Calculated properties

[r2SCAN meta-GGA] In2AlAsSb2 in F222, +1% uniaxial strain along [001]: mean atomic volume = 24.8 Å^3/atom
[HSE06 hybrid DFT] Ba2HfSe4 in P21/m, monoclinic: mean atomic volume = 33.8 Å^3/atom
[DFT (PBEsol)] Rb2Ag2HfS4 in C222, orthorhombic: formation energy from the elements = -1.05 eV/atom
[BLYP] BaLaBiZrO6 in R3: formation energy from the elements = -2.81 eV/atom
[MACE-MPA-0 (machine-learned potential)] Cd2GeS4 in I-42m, tetragonal: mean atomic volume = 26.1 Å^3/atom
[r2SCAN meta-GGA] X2-Y2SiO5 in C2/c, monoclinic, +1.5% isotropic strain within the (010) plane: lattice parameter along the a axis = 14.66 Å, b-axis length = 6.693 Å, unit-cell edge length c = 10.58 Å, theoretical density = 4.323 g cm⁻³, average nearest-neighbor distance = 1.856 Å, shortest Si–neighbor distance in the first coordination shell = 1.624 Å; vs experiment: Y2SiO5 (C2/c): a = 14.406, b = 6.728, c = 10.421 Å (diffraction, on the paper's own axes); unstrained Y2SiO5 (C2/c): density 4.54 g/cm³
[WC] MgLa2CrO6 in R-3, rhombohedral, +1.6% isotropic strain within the (0001) plane: near-Fermi-level density of states (DOS, window half-width ≈ 0.2 eV) = 0.538 states/eV per atom, spin polarisation near the Fermi level = 100 %, highest spin magnetic moment among all atomic sites = 1.745 Bohr magnetons
[AM05] Rb2LaSbTe3S in Pm (remark: doubtful: it includes the strain energy of another functional's geometry): formation energy from the elements = -1.10 eV/atom
[PBEsol+DMFT] Co2LiSi in Fm-3m, cubic: calculated E_g = 0.00 eV
[MACE-MPA-0 (machine-learned potential)] Sn2GeN in P63/mmc: formation energy from the elements = 0.42 eV/atom
[HSE06 hybrid DFT] Sn3HfS3Se5 in P3m1, trigonal, -2% isotropic strain within the (0001) plane: calculated E_g = 1.04 eV
[r2SCAN meta-GGA] Hf5Os4Co in P4/mmm, tetragonal, -3% isotropic strain within the (001) plane: net magnetic moment μ = 0.13 μB/atom